DFT results

Formula; Symmetry; Case; Functional; Remark; Result; measured
Mg2CdZn2Se5(1 0 0) surface; I-4m2, tetragonal; 8.2 Å thin film; HSE06; -; E_vac − E_CBM 3.6 eV; -
Fe3Pt4Ni2; C2/m, monoclinic; -; r²SCAN; -; average nearest-neighbor distance around Pt (CN = 12) 2.673 angstrom; -
Fe3CoPd4Mn4Ni4; P2/m, monoclinic; -; PBEsol; doubtful; "theoretical density 9.601 g/cm³; average nearest-neighbor distance ⟨dNN⟩ 2.480 angstrom; lattice parameter a 4.470 angstrom; b 2.596 angstrom; unit-cell edge length c 16.56 angstrom; conventional unit-cell parameter β 95.04 °"; -
ThZr2O6; C2/m, monoclinic; -; PBEsol; -; atomic volume 14 Å3/atom; -
Pb5S2Se3; Immm; (100) surface, 8.5 Å film; r²SCAN; -; IP 4.9 eV; -
LaIr2Zn2B; P4/mmm, tetragonal; Ba dopant on a La site, 1 out of 4; HSE06; -; electronic density of states near the Fermi level (within about 0.4 eV) 0.268 states/eV per atom; -
tetragonal germanium phosphide; -; neutral P vacancy defect, 32 atoms per supercell; r²SCAN; -; "average outward displacement of the defect's nearest neighbors -0.072 angstrom; maximum host-atom displacement 0.540 angstrom"; -
Ga5AlN2P4; Cm, monoclinic; -; HSE06; -; "calculated width of the largest electronic gap close to EF 1.110 eV; calculated gap between the highest occupied and lowest unoccupied levels 1.110 eV"; -
Sr5Cu3; Fmmm, orthorhombic; neutral Cu vacancy defect (9-fold site), 32-atom host supercell, Cu-rich regime; HSE06; doubtful: it includes the strain energy of another functional's geometry; energy of formation 0.5 eV; -
Fe4Co3PtNi2; P4mm, tetragonal; -; SOGGA; -; net magnetic moment μ 1.8 μB per atom; -
Ti2VFe(1 1 0) surface; P4/mmm, tetragonal; 4.1 Å thin film; r²SCAN; -; surface energy 2.2 J m⁻²; -
BaSrCaFeO6; F-43m, cubic; Sc dopant on a Ca site, 1 out of 4; MS-B86bl; -; "electronic density of states near the Fermi level (within about 0.4 eV) 0.321 states/eV per atom; spin polarization around the Fermi energy -77.29 %; net magnetic moment of the simulation cell (spin only) 15 μ_B; largest atomic spin magnetic moment 2.296 μ_B"; -
Ca2GeSiN4; I-4, tetragonal; Bi dopant on a Si site, 1 out of 4; PBEsol; -; "calculated width of the largest electronic gap close to EF 1.218 eV; calculated gap between the highest occupied and lowest unoccupied levels 0.000 eV"; -
SrNiCuZn; R3m, rhombohedral; Co dopant on a Ni site, 1 out of 8; r2SCAN+rVV10; doubtful: it includes the strain energy of another functional's geometry; substitutional energy 1.0 eV; -
silver gallium telluride(0 1 0) surface; P2_1/c, monoclinic; 12.2 Å thin film; HSE06; -; IP 5.7 eV; -
Ag4ZnCdAl2Te8; C2, monoclinic; -; LDA; doubtful: it includes the strain energy of another functional's geometry; ΔE_mix vs. I-4 Ag2ZnAlTe4 and I-4 Ag2CdAlTe4 0.846 meV atom⁻¹; -
Ag2Ga2S3Te; C2, monoclinic; As dopant on a S site (site 1 of 2), 1 out of 12; r²SCAN; -; substitutional energy 1.7 eV; -
Al2PSb; R3m; (11-20) surface, 6.2 Å film; HSE06; -; surface energy 0.7 J m⁻²; -
TiAgZn6; P4/mmm; Mg substituting for Ti, 1 in 4; HSE06; -; substitutional energy 0.8 eV; -
HfSn2S2Se4; C2/m, monoclinic; nanosheet, 1 ML; HISS+SOC; -; calculated direct gap Eg,dir 1.890 eV; -
MgYAu2; P4/mmm, tetragonal; -; HSE06; doubtful: it includes the strain energy of another functional's geometry; formation energy per atom -0.7 eV atom⁻¹; -
A-type holmium(III) oxide; -; -; r²SCAN; not the ground state; atomic volume 13 Å3/atom; Ho2O3 (Ia-3): volume 14.80 Å³/atom (diffraction)
ScZr12Al3; P4/mmm, tetragonal; neutral Al on the Zr site (site 2 of 5), vs. pure elements, 32 atoms/cell; r²SCAN; -; energy of formation -0.6 eV; -
MgRu2Ge2(1 0 0) surface; I4/mmm, tetragonal; 6.3 Å thin film; r2SCAN+SOC; doubtful: it includes the strain energy of another functional's geometry; surface energy 1.8 J m⁻²; -